Simulation summary

formula & space group & case & theory & remark & result & lab value \\
\hline
AlAg2MgBa & I-4m2, #119 & uniaxial [110] strain of +0.5% & vdW-DF-cx & - & calculated band gap 0.0 eV & - \\
CdCoFe & P3m1, #156 & in the unit cell of FeCoIn & r2SCAN & - & density of states within about 0.2 eV of the Fermi level 0.855 states/eV per atom; spin polarisation near the Fermi level -64.24 %; largest spin moment on one atom 2.924 μB & - \\
NiCoCeAs2 & P4/nmm, #129 & - & r2SCAN & - & volume 16 Å³/atom & - \\
GeSiO3 & Pm-3m, #221 & - & PBEsol & - & formation energy -1.8 eV/atom & - \\
Y2ZnGeN4 & I-42m, #121 & - & vdW-DF2 & - & volume 16 Å³/atom & - \\
SnGe2STe2 & P-3m1 & at 2 GPa & PBEsol & - & volume 24 Å³/atom & - \\
TiCaN2 & P3m1, #156 & - & PBEsol & - & electron effective mass 2.13 m_e & - \\
Mn2CAs2O2 & C2/m & - & rev-vdW-DF2 & - & magnetic moment 0.0 μB/atom & - \\
Ag2CaS2 & I4_1/amd, #141 & - & HLE17 & - & hole mass (harmonic mean over directions) 1.541 m_e & - \\
Sc4PAsBi2 & Imma, #74 & C2/m-type order, 62% pairs of dissimilar atoms & PET-MAD-S 1.6 (machine-learned potential) & - & transverse speed of sound in a polycrystal 2.684 km/s; elastic Debye temperature 311.0 K & - \\
orthorhombic PbO & - & uniaxial [010] strain of +1% & rev-vdW-DF2 & - & onset of strong absorption (10 per μm) 2.574 eV; reflectance at 589 nm 27.34 %; refractive index at 589 nm 3.192; extinction coefficient at 589 nm 0.021; refractive index at 193 nm 1.711; extinction coefficient at 193 nm 1.662 & unstrained PbO (Pbcm): refractive index = 2.61 (mineral optics) \\
ordered Mg0.8Zn0.2Te & R-3m, #166 & - & r2SCAN & - & median energy of the optical transitions 4.541 eV & - \\
ordered Cd0.5Zn0.5Te & Pna2_1, #33 & - & PBE0 & - & calculated smallest direct gap 2.445 eV & - \\
MgCaRb2Sb2 & P-4m2, #115 & - & PBEsol+D3 & doubtful & hole mass (harmonic mean over directions) 0.826 m_e & - \\
Fr2AsOF5 & I4mm, #107 & - & MVS & - & electron effective mass 0.69 m_e & - \\
Sn2S3Se & P-1 & -3.6% biaxial strain in the (001) plane, other dimensions held & r²SCAN+D3(BJ) & - & hole mass (harmonic mean over directions) 0.592 m_e; energy relative to the unstrained cell 20.15 meV/atom; mean in-plane stress, positive in tension -4.014 GPa & - \\
GaRu5Hf4 & P4/mmm, #123 & - & r²SCAN+SOC & - & formation energy -0.8 eV/atom & - \\
In2Al4P3Bi3 & P3m1, #156 & - & HSE06 & doubtful & calculated band gap 0.3 eV & - \\
AlLiCu4 & C2/m, #12 & uniaxial [001] strain of -1% & r2SCAN & - & density of states within about 0.2 eV of the Fermi level 0.281 states/eV per atom; energy relative to the unstrained cell 0.447 meV/atom; uniaxial stress, positive in tension -1.142 GPa & - \\
Al3Co8Mg4Si & Pm-3m, #221 & - & r²SCAN+rVV10 & doubtful & density of states within about 0.4 eV of the Fermi level 0.462 states/eV per atom & - \\
MoNb2TaC4 & P-1, #2 & C2/m atomic arrangement & HSE06 & - & calculated band gap 0.0 eV & - \\
CmO2 & Fm-3m, #225 & under biaxial strain of -1% in the (111) plane & PBEsol & - & largest spin moment on one atom 6.033 μB; energy relative to the unstrained cell 1.823 meV/atom; mean in-plane stress, positive in tension -2.233 GPa & - \\
GaAuSeTe & P-6m2, #187 & - & optB88-vdW & - & density of states within about 0.2 eV of the Fermi level 0.416 states/eV per atom & - \\
IBrCl2 & P-1, #2 & - & HSE06+D3(BJ) & - & calculated smallest direct gap 2.554 eV; hole mass (harmonic mean over directions) 2.134 m_e; shear modulus (Hill average) 5.90 GPa; Young's modulus (Hill average) 14.96 GPa; Poisson's ratio (Hill average) 0.268 & - \\